## BaSrZn2O4 (Pmn21)
DFT (r2SCAN) results
formation energy: -2.28 eV/atom

## Sn2GeSi (C2, #5), uniaxial strain ε = +1.2% along [100]
GFN1-xTB (tight binding) results
lowest optical phonon at the zone centre (negative if imaginary): 23.21 cm⁻¹

## MoMgN2 (P63/mmc, #194), (10-10) plane strained biaxially by +1.5%
r2SCAN+D3(BJ) results
energy relative to the unstrained cell: 7.887 meV/atom
mean in-plane stress, positive in tension: 8.605 GPa

## GaCu4Sc (Cmmm, #65)
vdW-DF2 results
density of states within about 0.2 eV of the Fermi level: 0.504 states/eV per atom

## Al3NP2 (P63mc, #186), at p = 2.5 GPa
r2SCAN+D4 results
volume: 16.3 Å³/atom

## gray tin (Sn)
PET-OMAD-S (machine-learned potential) results
volume: 34.8 Å³/atom
lab value: volume 34.19 Å³/atom (diffraction)

## Pb5Se4Te (C2/m), -0.75% uniaxial strain along [001]
HISS results
calculated band gap: 0.90 eV

## defect chalcopyrite Ga2MnSe4
WC results
net magnetic moment: 0.71 μB/atom

## InSr2NaI5Br (P1, #1)
DFT (PBEsol) results
static dielectric constant: 8.4

## Ti6N (P-31m, #162)
DFT (PBEsol) results
density of states within about 0.2 eV of the Fermi level: 0.883 states/eV per atom
shear modulus (Hill average): 68.85 GPa
Young's modulus (Hill average): 177.6 GPa
elastic constant C11: 239.7 GPa
elastic constant C12: 91.43 GPa
elastic constant C13: 88.18 GPa

## NaLuTe2 (R-3m)
DFT (PBEsol) results
elastic Debye temperature: 192.8 K

## RhPt (Pm-3m)
DFT (r2SCAN) results
formation energy: 0.21 eV/atom